DFT results

Experimentally, NaNbO3 (Pbcm) has a band gap of 3.4 eV (photoconductivity). According to DFT-PBE, antiferroelectric orthorhombic sodium niobium oxide [Pbcm] has a calculated band gap of 2.4 eV. Experimentally, Pb4Ga4GeS12 (P-421c) has a band gap of 2.35 eV (optical spectrum). At the DFT-PBEsol level, Pb4Ga4GeS12 [P-421c] shows a calculated band gap of 2.1 eV. In the lab, BaCuSF (P4/nmm) shows an optical gap of 3.2 eV (at about 300 K). According to r2SCAN-L, BaCuSF [P4/nmm] has a calculated band gap of 1.8 eV. At the BEEF-vdW level, Rb2Zn3(SeO3)4 [P21/c] shows a calculated band gap of 4.2 eV. In the lab, Tl2O3 (Ia-3) shows a band gap of 1.6 eV (avicennite). At the r2SCAN with spin-orbit coupling level, avicennite (thallium sesquioxide) (HSE06-optimized structure) shows a calculated band gap of 0.0 eV. According to HSE06+D3, Cd4As2Br3 [Pa-3] has a calculated band gap of 1.9 eV. Experimentally, Bi2Fe4O9 (Pbam) has a band gap of 2.1 eV (approximate value). At the PBE0 level, Bi2Fe4O9 [Pbam] shows a calculated band gap of 4.4 eV. According to mBJ, antifluorite disodium telluride (at the r2SCAN+rVV10 geometry) has a calculated band gap of 3.7 eV. At the DFT-PBEsol level, cotunnite-type barium diiodide shows a calculated band gap of 3.1 eV. At the G0W0@r2SCAN level, Ba3Ho2P4S16 [Pbcn] (based on the r2SCAN crystal structure) (remark: 4f levels left out) shows a calculated band gap of 4.1 eV. Experimentally, BiSCl (Pnma) has a band gap of 1.89 eV (experimental value quoted from Springer Materials). According to an optimally tuned hybrid with spin-orbit coupling, demicheleite-(Cl) (BiSCl) [Pnma] (on the r2SCAN+rVV10 structure) has a calculated band gap of 2.1 eV. In experiments on HoNiSb (F-43m), the band gap is 0.15 eV (thermal activation gap). At the DFT-HSE06 level, half-Heusler HoNiSb (remark: 4f levels left out) shows a calculated band gap of 0.4 eV.